DFT results

| Crystal | Symmetry | Case | Method | Remark | Volume [Å³ per atom] | experimental value |
|---|---|---|---|---|---|---|
| MgZrN₂ | R3̄m | pressure: 15 GPa | DFT (r2SCAN) | - | 10.7 | - |
| 2H-niobium disulphide | - | - | DFT (LDA) | - | 17.7 | - |
| Sr₂Cr₃As₂O₂ | I4̄m2 | -2% (001) biaxial strain | DFT (r2SCAN) | - | 16.7 | - |
| chalcopyrite magnesium silicon nitride | I4̄2d | - | hybrid DFT (HSE06) | - | 10.5 | - |
| AgGa₂Ge | P4/mmm | - | DFT (r2SCAN) | doubtful: it relaxed to a cell whose proportions differ from the given one's by over 8% | 18.0 | - |
| Mo₂WTiSi₄ | Pmm2 | - | hybrid DFT (HSE06) | - | 14.6 | - |
| PNO | I2₁2₁2₁ | -3% (010) biaxial strain | DFT-PBEsol | - | 11.9 | - |
| GaB₄As₂P₂Sb | P1 | - | r²SCAN+rVV10+SOC | - | 15.1 | - |
| Al₃P₂Sb | P3m1 | - | TPSS | - | 23.5 | - |
| CsLiCdS2 | I-4m2 | - | DFT-PBEsol | - | 24.9 | - |
| LaAg₂Si₂ | I4/mmm | - | DFT-PBEsol | - | 19.1 | volume 19.63 Å³/atom (diffraction) |
| Ti₂NbSn | Ama2 | - | MACE-MPA-0 (machine-learned potential) | - | 18.2 | - |